* Nb1 Sn4 [I-42m, no. 121]: r²SCAN mean atomic volume 25 Å3/atom
* B2 Co3 Sc1 [P6/mmm, no. 191]: PBEsol mean atomic volume 10 Å3/atom; vs experimental value: volume 10.27 Å³/atom (diffraction)
* CaLa2Se3 [P-3m1]: PBEsol mean atomic volume 27 Å3/atom
* Hf1 N2 Si1 Ti4 [P-6m2, no. 187]: LDA mean atomic volume 13 Å3/atom
* Al2 C2 Ta1 [C2/m, no. 12], Immm ordering: r²SCAN mean atomic volume 12 Å3/atom
* BaYMn4P4 [P4/mmm]: SevenNet-l3i5 (machine-learned potential) mean atomic volume 17 Å3/atom
* C15 NbCo2 [Fd-3m], +3% uniaxial strain along [001]: PBEsol mean atomic volume 12 Å3/atom; vs experimental value: unstrained NbCo2 (Fd-3m): volume 12.95 Å³/atom (diffraction)
* Cl3 Co1 Cu1 I1 [P1, no. 1]: SevenNet-l3i5 (machine-learned potential) mean atomic volume 30 Å3/atom
* PbSn4S5 [C2/m]: r²SCAN mean atomic volume 25 Å3/atom
* Cu1 In2 P1 Se2 [I-4m2, no. 119]: LDA mean atomic volume 24 Å3/atom
* Li1 O6 Ru1 Y2 [C2/m, no. 12], P = 20 GPa: HSE06 mean atomic volume 10 Å3/atom
* Hg4 Pb1 Se1 Te4 [Imm2, no. 44]: PBEsol mean atomic volume 35 Å3/atom
* Ga4NP2As [Cm]: r²SCAN mean atomic volume 18 Å3/atom
* Hf1 Nb1 Pt1 S6 [P3m1, no. 156], +1% [11-20] uniaxial strain: rev-vdW-DF2 mean atomic volume 20 Å3/atom
* CaWO4 [I41/a]: r²SCAN mean atomic volume 13 Å3/atom; vs experimental value: volume 13.03 Å³/atom (diffraction)
* HgZn4Te5 [R3m], -1% uniaxial strain along [0001]: Stillinger-Weber (force field) mean atomic volume 29 Å3/atom
* Bi1 I6 Mg1 Tl1 [P312, no. 149]: ωB97X mean atomic volume 45 Å3/atom
* Zr2VAg [P4/mmm]: N12 mean atomic volume 19 Å3/atom
* La2 S1 Te1 [R-3m, no. 166]: PET-OMat-S (machine-learned potential) mean atomic volume 30 Å3/atom
* Mo1 S2 Se4 V2 [P3m1, no. 156]: LDA (remark: doubtful) mean atomic volume 19 Å3/atom
* Au5 Nb1 [Cmmm, no. 65], (001) in-plane biaxial strain of +2%: PBEsol mean atomic volume 17 Å3/atom
* 3R-tantalum disulphide, -1% [1-100] uniaxial strain: r²SCAN+D3(BJ) mean atomic volume 19 Å3/atom; vs experimental value: unstrained TaS2 (Fmm2): volume 35.06 Å³/atom (diffraction)
* 1T-palladium diselenide [P-3m1, no. 164]: PBEsol mean atomic volume 19 Å3/atom; vs experimental value: PdSe2 (Pbca): volume 21.20 Å³/atom (diffraction)
* C2H3As [Cmc2_1, no. 36]: r²SCAN+D3(BJ) mean atomic volume 14 Å3/atom